Calculated properties

[r2SCAN meta-GGA] Al3GaNi2Sc3 (No. 174): volume = 16.4 Å³ per atom
[r2SCAN meta-GGA] Cu3LuS3 (No. 36): volume = 17.3 Å³ per atom
[DFT (PBE)] Ag4Mn (No. 164): volume = 17.2 Å³ per atom
[HSE06 hybrid DFT] LiCoAsO4 (P21/c): volume = 10.9 Å³ per atom
[r2SCAN meta-GGA] NiK2O3 (No. 63): volume = 17.6 Å³ per atom
[r2SCAN+U] FeBaF4 (No. 140): volume = 17.0 Å³ per atom [observed: FeBaF4 (Cmc21): volume 15.33 Å³/atom (diffraction)]
[DFT (PBE)] Sc2MgO4 (No. 227): volume = 12.2 Å³ per atom
[r2SCANh] CdMgB2O5 (No. 7): volume = 10.2 Å³ per atom
[r2SCAN meta-GGA] BiPtK (No. 198): volume = 32.2 Å³ per atom
[r2SCAN meta-GGA] U2BN (No. 11): volume = 14.2 Å³ per atom
[r2SCAN meta-GGA] Be2Sc2P (No. 166): volume = 15.3 Å³ per atom
[r2SCAN meta-GGA] Sm2Zn5As6 (P3m1): volume = 22.5 Å³ per atom
[r2SCAN meta-GGA] Li3Eu3Pb2Bi (P-6m2): volume = 27.5 Å³ per atom
[r2SCAN meta-GGA] In4CoMgBa (No. 123): volume = 25.8 Å³ per atom
[DFT (PBE)] AlMn2CuSe4 (No. 115): volume = 25.9 Å³ per atom
[r2SCAN meta-GGA] NaB2AsO6 (No. 148): volume = 9.7 Å³ per atom
[r2SCAN meta-GGA] SnLu2SrO6 (No. 4): volume = 13.2 Å³ per atom
[PBE0] Co2O5P (No. 15): volume = 10.8 Å³ per atom
[r2SCAN meta-GGA] SrBaPBr (No. 160): volume = 34.7 Å³ per atom
[r2SCAN meta-GGA] Cs2CoF6 (Fm-3m): volume = 19.6 Å³ per atom [observed: volume 19.68 Å³/atom (diffraction)]
[DFT (PBE)] CrSeF (No. 8): volume = 17.6 Å³ per atom
[DFT (PBE)] Cu5LuS4 (No. 13): volume = 16.9 Å³ per atom
[r2SCAN+rVV10] selenium dioxide (No. 40), non-spin-polarized: volume = 15.0 Å³ per atom [observed: SeO2 (P42/mbc): volume 14.58 Å³/atom (139 K, diffraction)]
[r2SCAN meta-GGA] La2BaI8 (No. 12): volume = 40.8 Å³ per atom